## Cs7Ga9S16 (#3)
r2SCAN+rVV10 results
volume per atom: 29.7 Å^3/atom

## AsN30Pm31 (#148)
r²SCAN results
volume per atom: 16.9 Å^3/atom

## Pb2PoO6 (P-31m)
r²SCAN results
volume per atom: 14.3 Å^3/atom

## HfZn3 (#221)
r²SCAN results
volume per atom: 16.0 Å^3/atom

## AlVO4 (R-3)
r2SCAN+rVV10 results
volume per atom: 11.7 Å^3/atom

## Si(CN2)2 (Pn-3m)
HSE results
volume per atom: 20.9 Å^3/atom

## Zr3O (Imma)
r²SCAN results
volume per atom: 18.0 Å^3/atom
observed: Zr3O (R-3c): volume 17.83 Å³/atom (diffraction)

## Ag5BiF8 (#119)
r²SCAN results
volume per atom: 14.8 Å^3/atom

## Bi3O6Y (#148)
r²SCAN results
volume per atom: 17.3 Å^3/atom

## Rh2ScZr2 (#139)
r²SCAN results
volume per atom: 18.2 Å^3/atom

## Hf5Mg2N8 (#12)
r²SCAN results
volume per atom: 12.1 Å^3/atom

## Cu2Fe7 (#69)
r²SCAN results
volume per atom: 11.7 Å^3/atom

## HHf2Tl (#129)
r²SCAN results
volume per atom: 18.2 Å^3/atom

## CuIr15 (#229), non-spin-polarized
r²SCAN results
volume per atom: 14.1 Å^3/atom

## As41GeOsRe17 (#8)
r2SCAN+rVV10 results
volume per atom: 16.8 Å^3/atom

## Li6Sr2PbO6 (R-3)
GGA-PBEsol results
volume per atom: 11.9 Å^3/atom